Computed values

crystal & symmetry & theory & result & measured \\
\hline
SnHf$_2$ & I4/mcm & r2SCAN & electronic DOS in a window of about ±0.4 eV centered on the Fermi energy 0.393 states/eV per atom & - \\
NiCo & P4/nmm & r²SCAN+rVV10 & electronic DOS in a window of about ±0.4 eV centered on the Fermi energy 0.954 states/eV per atom; DOS spin polarization near E$_F$ -72.87 %; highest spin moment of any atom 1.914 Bohr magnetons & NiCo (alloy, Fm-3m): ordered moment = 1.8 μB (for Co, neutron diffuse scattering) \\